crystal & symmetry & system & lab value & functional & remark & result \\
\hline
TiCuPtAl & F-43m & - & - & SevenNet-0 (machine-learned potential) & doubtful: it relaxed to a cell whose proportions differ from the given one's by over 8% & heat of formation -0.75 eV per atom \\
Fe$_2$MnPd & Fm$\bar{3}$m, no. 225 & at 15 GPa & - & HSE06 & - & near-Fermi-level density of states (DOS, window half-width ≈ 0.2 eV) 0.455 states/eV per atom; degree of spin polarisation around E$_F$ -52.42 %; largest local magnetic moment (spin contribution) 3.485 μ_B \\
In$_3$PAs$_2$ & Pm, no. 6 & Pm order with 44% unlike pairs & - & PBEsol & - & average volume per atom 27.3 Å³ per atom \\
RbLiPbF$_6$ & P312, no. 149 & - & - & PBEsol & - & average volume per atom 17.7 Å³ per atom \\
Tl$_2$O$_2$ClBr & Pmm2, no. 25 & - & - & MACE-MPA-0+D3(BJ) (machine-learned potential) & - & polycrystalline shear modulus in the Voigt-Reuss-Hill approximation 13.11 GPa; VRH-averaged elastic modulus E 32.87 GPa; Poisson's ratio (Hill) 0.253 \\
NbWSe$_5$ & P2$_1$/m, no. 11 & +2.4% biaxial strain in the (100) plane & - & r²SCAN+rVV10 & - & longest W bond length in the first coordination shell 2.833 Å; strain component in the direction normal to (100) -2.315 % \\
YHI2 & P63/mmc & - & - & r²SCAN-L & - & computed E$_g$ 3.02 eV \\
AuCu3 & I4/mmm & - & AuCu3 (Fm-3m): band gap 0 eV (a metal, no gap) & HLE17 & - & computed E$_g$ 0.00 eV \\
Mn$_2$SSe$_2$ & R$\bar{3}$m, no. 166 & - & - & HSE06 & - & total magnetic moment per atom 1.60 μB per atom \\
URu2Si2 & I4/mmm & - & volume 17.16 Å³/atom (diffraction) & PBEsol & not the ground state & average volume per atom 15.9 Å³ per atom \\
KAu$_2$AsO$_4$ & I222, no. 23 & - & - & PBEsol & - & average volume per atom 17.0 Å³ per atom \\
Pb$_2$Ti$_4$O$_9$F$_2$ & C2/m, no. 12 & - & - & GLLB-SC & - & average electron effective mass 2.07 m0 \\